Computed values

vdW-DF3-opt2 gives Au2BrCs3 (No. 71) (under 4 GPa pressure) (remark: without LO-TO splitting) a highest Γ-point phonon frequency of 134 cm-1.

r2SCAN+rVV10 predicts that SeTe7W4 (No. 8) (under uniaxial strain of +0.8% in the [001] direction) (remark: without LO-TO splitting) has a highest Γ-point phonon frequency of 263 cm-1.

rVV10 predicts that Sn2Sc2S5 (P-3m1) (remark: without LO-TO splitting) has a highest Γ-point phonon frequency of 315 cm-1.

r2SCAN+D3(BJ)-ATM gives AgAlSe2 (P63/mmc) (remark: without LO-TO splitting) a highest Γ-point phonon frequency of 398 cm-1.

EAM (force field) gives AuCoCu (No. 156) (+3% (11-20) biaxial strain) (remark: without LO-TO splitting) a highest Γ-point phonon frequency of 212 cm-1.

rVV10 gives trilead tetraoxide (No. 14) (remark: without LO-TO splitting) a highest Γ-point phonon frequency of 554 cm-1. Experiment gives Pb3O4 (minium, P42/mbc) a highest zone-centre phonon of 548 cm⁻¹ (powder, 295 K, micro-Raman).

PBEsol gives AZTS (No. 121) (-1% (110) biaxial strain) (remark: without LO-TO splitting) a highest Γ-point phonon frequency of 333 cm-1.

PBEsol predicts that CdMg3Se3Te (No. 160) (remark: without LO-TO splitting) has a highest Γ-point phonon frequency of 291 cm-1.

rev-vdW-DF2 gives h-boron nitride (No. 194) (under +3% shear between [0001] and [1-100]) (remark: doubtful: the differences between the cells may be largely numerical noise or rounding; without LO-TO splitting) a highest Γ-point phonon frequency of 1352 cm-1. As measured, unstrained BN (hexagonal, AA' stacking, P63/mmc) has a highest zone-centre phonon of 1366 cm⁻¹ (Raman spectroscopy).

PBEsol gives Au3Bi2CsK2 (No. 166) (remark: without LO-TO splitting) a highest Γ-point phonon frequency of 161 cm-1.

PBEsol predicts that AgSSb (No. 12) (under 3 GPa pressure) (remark: without LO-TO splitting) has a highest Γ-point phonon frequency of 263 cm-1.

PET-OMat-S (machine-learned potential) predicts that Ge7Si3 (No. 160) (-2% (0001) biaxial strain) (remark: without LO-TO splitting) has a highest Γ-point phonon frequency of 477 cm-1.

rVV10 gives gamma-InSe (R3m) (+2.25% shear strain between [1-100] and [11-20]) (remark: without LO-TO splitting) a highest Γ-point phonon frequency of 211 cm-1. In the lab, unstrained InSe (gamma (layered), R3m) shows a highest zone-centre phonon of 227 cm⁻¹ (Raman).

r2SCAN gives Cu2CaGeTe4 (I-42m) (remark: without LO-TO splitting) a highest Γ-point phonon frequency of 223 cm-1.

r2SCAN gives RhW (No. 123) (remark: without LO-TO splitting) a highest Γ-point phonon frequency of 185 cm-1.

SevenNet-l3i5 (machine-learned potential) predicts that PtRu4Ti (No. 216) (lattice parameters set to TiCo4Pt values) (remark: without LO-TO splitting) has a highest Γ-point phonon frequency of 417 cm-1.